C5H10BrN3O (P-1): theory against experiment

### Volume
| source | value | notes |
|---|---|---|
| r2SCAN+rVV10 | 9.72 Å³/atom | calculated |
| experiment | 10.03 Å³/atom | 295 K, diffraction |